Calculated properties

Experimentally, K (Im-3m) has a volume of 75.62 Å³/atom (diffraction). At the PBEsol level, bcc elemental potassium shows a volume per atom of 68.4 Å³/atom.
At the LDA level, TiGe3O8 (P3m1) shows a volume per atom of 20.9 Å³/atom.